DFT results

AuCu3-type ScIn3 (Pm-3m) | GGA-PBEsol | volume: 22 Å³/atom; vs expt.: volume = 22.18 Å³/atom (diffraction)